{"compound": "Ga4AlSb2As3", "space_group": "Cm, #8", "method": "r²SCAN", "ρ [g/cm^3]": 5.117, "average nearest-neighbor distance [angstrom]": 2.498, "unit-cell parameter a [angstrom]": 21.51, "b [angstrom]": 4.146, "c [angstrom]": 5.855, "cell angle beta (conventional cell) [deg]": 105.7}
{"compound": "TaCo2Ni", "space_group": "R-3m", "method": "r²SCAN", "ρ [g/cm^3]": 12.51, "average nearest-neighbor distance [angstrom]": 2.475, "unit-cell parameter a [angstrom]": 5.139, "c [angstrom]": 18.68, "mean Ta–neighbor distance (12 nearest neighbors) [angstrom]": 2.579}
{"compound": "ordered Ta0.5Nb0.5W6", "space_group": "Cmmm, #65", "method": "PBE", "ρ [g/cm^3]": 17.97, "average nearest-neighbor distance [angstrom]": 2.755, "unit-cell parameter a [angstrom]": 4.521, "b [angstrom]": 22.43, "c [angstrom]": 4.520, "mean Ta–neighbor distance (8 nearest neighbors) [angstrom]": 2.801}
{"compound": "Si2GeO6", "space_group": "C2, #5", "method": "PBE", "ρ [g/cm^3]": 3.045, "average nearest-neighbor distance [angstrom]": 1.645, "unit-cell parameter a [angstrom]": 8.803, "b [angstrom]": 4.998, "c [angstrom]": 5.572, "cell angle beta (conventional cell) [deg]": 90.66}
{"compound": "InGaAsN", "space_group": "Pmm2", "method": "PBEsol", "ρ [g/cm^3]": 6.118, "average nearest-neighbor distance [angstrom]": 2.163, "mean N–neighbor distance (4 nearest neighbors) [angstrom]": 2.112, "mean As–neighbor distance (4 nearest neighbors) [angstrom]": 2.534}
{"compound": "SnAl2GeO6", "space_group": "R3, #146", "method": "PBEsol", "ρ [g/cm^3]": 5.530, "average nearest-neighbor distance [angstrom]": 1.939, "unit-cell parameter a [angstrom]": 5.103, "c [angstrom]": 13.63, "mean Al–neighbor distance (6 nearest neighbors) [angstrom]": 1.958}
{"compound": "Ge3As4", "space_group": "P-43m, #215", "method": "PBE", "ρ [g/cm^3]": 5.106, "average nearest-neighbor distance [angstrom]": 2.508, "unit-cell parameter a [angstrom]": 5.521, "mean Ge–neighbor distance (4 nearest neighbors) [angstrom]": 2.508}
{"compound": "ilmenite-type magnesium metagermanate", "space_group": "R-3, #148", "lab value": "density = 4.97 g/cm³ (ilmenite), a = 4.937, c = 13.741 Å (298 K, X-ray powder diffraction)", "method": "LDA", "ρ [g/cm^3]": 5.065, "average nearest-neighbor distance [angstrom]": 1.887, "unit-cell parameter a [angstrom]": 4.919, "c [angstrom]": 13.61, "mean Ge–neighbor distance (6 nearest neighbors) [angstrom]": 1.901}